First-principles data

Experiment gives Mg2PN3 (Cmc21) a = 9.759, b = 5.635, c = 4.743 Å (diffraction, on the paper's own axes). r²SCAN predicts that Mg2PN3 (Cmc21) has an a of 9.712 Å, a unit-cell parameter b of 5.645 Å, a lattice parameter c of 4.692 Å, a crystal density of 3.140 g/cm3, an avg. NN distance rNN of 1.777 Å and an average nearest-neighbor distance around Mg (CN = 4) of 2.098 Å.